Simulation summary

At the r2SCAN+rVV10 level, Ta2O5 (I41/amd) shows an average discharge voltage to a 0.05 V cutoff vs. Li metal of 0.82 V, a lithium storage capacity with a lower cutoff voltage of 0.05 V of 607 mAh/g and a volumetric change when discharged against lithium to a 0.05 V cut-off of 61 %. According to DFT-r2SCAN, Si₃BN₅ (P6̄2c) has a ΔHf of -1.24 eV per atom. According to DFT-r2SCAN, Ni₃AlSn (P2/m) has a mass density of 7.93 g/cm^3, an energy above the lowest-energy combination of other phases of 25 meV per atom, a cohesive energy per atom of 4.54 eV per atom and a D(EF) of 0.38 per eV per atom. According to r2SCAN+rVV10, Sn₂VO₄F (P2₁/c) has an average volume per atom of 15.8 Å3/atom. According to DFT-r2SCAN, HfTi₂N₄ (Cmcm) has a ΔHf of -1.74 eV per atom. According to r2SCAN+rVV10, BaLaNbO₅ (P4/nmm) has an average volume per atom of 19.3 Å3/atom. At the DFT-r2SCAN level, zirconium(IV) nitride (P6₃/m) shows a mass density of 4.59 g/cm^3 and a cohesive energy per atom of 6.82 eV per atom. Measurements on Zr3N4 (cubic (c-Zr3N4), I-43d) find a density of 7.15 g/cm³. At the rev-vdW-DF2 level, PdSiS₃ (C2/m) shows a mass density of 3.69 g/cm^3 and an energy above the lowest-energy combination of other phases of 10 meV per atom. According to DFT-r2SCAN, Pd₂Pt₂In(201̄) surface (C2/c) has an E_vac − EF of 5.07 eV. At the DFT-r2SCAN level, YMn₂SnSi(116) surface (I4mm) shows a specific surface energy of 1.13 J m-2. At the derived from the RPA on formation and cohesion (on r2SCAN's orbitals) level, AlV2O4 (Fd-3m) shows a formation energy per oxygen atom in the random phase approximation of -4.76 eV. According to DFT-r2SCAN, ZrO2 (P21/m) (no spin) has an average volume per atom of 11.8 Å3/atom. Experimentally, ZrO2 (P21/c) has a volume of 11.74 Å³/atom (diffraction).